| compound | symmetry | system | experiment | theory | remark | result |
|---|---|---|---|---|---|---|
| zinc tin arsenide (ZnSnAs₂) | R3m, no. 160 | - | - | MS-PBEl | - | D(E) averaged from about 0.2 eV below to about 0.2 eV above EF 0.054 states/eV per atom |
| Pb₅Si₂C | P3m1, no. 156 | - | - | DFT-PBEsol | doubtful | D(E) averaged from about 0.2 eV below to about 0.2 eV above EF 0.404 states/eV per atom |
| Ru₂Pt intermetallic | P-62m, no. 189 | - | - | DFT-HSE06 | - | D(E) averaged from about 0.2 eV below to about 0.2 eV above EF 0.940 states/eV per atom |
| TiRu₂In intermetallic | Fm-3m, no. 225 | - | - | DFT (LDA) | - | D(E) averaged from about 0.2 eV below to about 0.2 eV above EF 1.039 states/eV per atom; Fermi-surface average of vF 2.747 10⁵ m/s; Voigt–Reuss–Hill shear modulus 76.78 GPa; VRH-averaged elastic modulus E 207.3 GPa; C11 306.1 GPa; C12 192.2 GPa |
| WSi (tungsten silicide) | P4/nmm, no. 129 | - | - | r2SCAN+SOC | - | D(E) averaged from about 0.2 eV below to about 0.2 eV above EF 0.216 states/eV per atom; Fermi-surface average of vF 4.691 10⁵ m/s |
| Fe2Co3Si | P-3m1 | - | - | rSCAN | - | D(E) averaged from about 0.2 eV below to about 0.2 eV above EF 0.307 states/eV per atom; spin polarisation of the electronic states near the Fermi level -5.23 %; maximum spin magnetic moment on a single atom 3.083 μB |
| AlInBSb₃ | P3m1, no. 156 | - | - | DFT (LDA) | - | D(E) averaged from about 0.2 eV below to about 0.2 eV above EF 0.092 states/eV per atom; Voigt–Reuss–Hill shear modulus 30.19 GPa; VRH-averaged elastic modulus E 77.40 GPa; C11 92.69 GPa; C12 37.04 GPa; C13 34.95 GPa |
| D03 GaFe₃ | - | - | ordered moment = 2.5 μB (for Fe) | DFT-PBEsol | - | D(E) averaged from about 0.2 eV below to about 0.2 eV above EF 0.821 states/eV per atom; Fermi-surface average of vF 2.558 10⁵ m/s; spin polarisation of the electronic states near the Fermi level -41.09 %; maximum spin magnetic moment on a single atom 2.362 μB |
| LaAuGa₆ intermetallic | P4/mmm, no. 123 | at 15 GPa | - | HSE12s | - | D(E) averaged from about 0.2 eV below to about 0.2 eV above EF 0.172 states/eV per atom |
| Mg₂Nb₂Zr intermetallic | I4/mmm, no. 139 | on the lattice of Mg2Hf2Zr | - | DFT-r2SCAN | - | D(E) averaged from about 0.2 eV below to about 0.2 eV above EF 1.325 states/eV per atom |
| YScC (yttrium scandium carbide) | P2/m, no. 10 | +0.8% uniaxial strain along [010] | - | HISS+SOC | - | D(E) averaged from about 0.2 eV below to about 0.2 eV above EF 0.303 states/eV per atom; strain energy Es 0.683 meV per atom; applied uniaxial stress (σ > 0 for tension) 1.455 GPa |
| TiMoNbIr intermetallic | F-43m, no. 216 | on the lattice of TiTaNbIr | - | PBEsol+SOC | - | D(E) averaged from about 0.2 eV below to about 0.2 eV above EF 0.663 states/eV per atom; Fermi-surface average of vF 2.582 10⁵ m/s |